Simulation summary

Formula & Space group & Method & Remark & Result & experiment \\
\hline
fcc Pb & - & DFT-r2SCAN & - & plasma frequency 9.42 eV; rms Fermi velocity 14.6 ×10⁵ m/s; resistivity times mean free path 8.19 ×10⁻¹⁶ Ω m² & plasma energy = 7.36 eV (from a Drude fit to permittivity) \\
Ti6MnSe2 & P-62m & DFT-r2SCAN & - & wavelength (dip in reflectance) 480 nm; reflectance (dip in reflectance) 50 % & - \\
RhAgSn$_4$ & I4/mcm, no. 140 & DFT-r2SCAN & metallic, and in good metals electrons carry most of the heat & bulk over shear modulus 2.47; longitudinal sound speed 3.83 km/s; transverse sound speed 1.96 km/s; mean sound speed 2.20 km/s; Debye temperature 235 K; minimum lattice thermal conductivity 0.55 W/(m K) & - \\
Tl$_3$WF$_6$ & C2/m, no. 12 & r²SCAN+U & - & sizes of spin moments (with spin-orbit coupling, W) 1.48 μB; net spin moment (with spin-orbit coupling) 2.96 μB per formula unit & - \\